DFT results

* Ti3SnC [Pm-3m]: PBEsol frequency of the lowest Γ-point optical mode (negative values denote imaginary frequencies) 169.9 1/cm
* Ta4Rh3Au intermetallic [#139]: SCAN (remark: doubtful: it includes the strain energy of another functional's geometry) formation enthalpy -0.45 eV per atom
* NaCl-type scandium monosulphide, +2.4% uniaxial strain along [110]: HSEsol computed energy gap 0.00 eV; vs expt.: unstrained ScS (Fm-3m): band gap = 0 eV (a metal, no gap)
* BeHMgP [#156]: HSEsol volume per atom 11.8 A^3/atom